Simulation summary

PBE+SOC predicts that HfZrMo2N4 (Pmm2) has a density of states within about 0.2 eV of the Fermi level of 0.307 states/eV per atom.
PBE0@PBE gives SnCdGe2N4 (Cm) a calculated band gap of 1.38 eV.
GGA-PBE gives SnGe3O8 (C2/m) (-1% biaxial strain in the (001) plane) a volume of 10.3 Å³/atom.
WC predicts that magnesium silicon nitride (P$\bar{6}$m2, hexagonal) has a calculated smallest direct gap of 0.508 eV. In experiments on MgSiN2 (Pna21), the smallest direct gap is 6.35 eV (film, optical transmittance).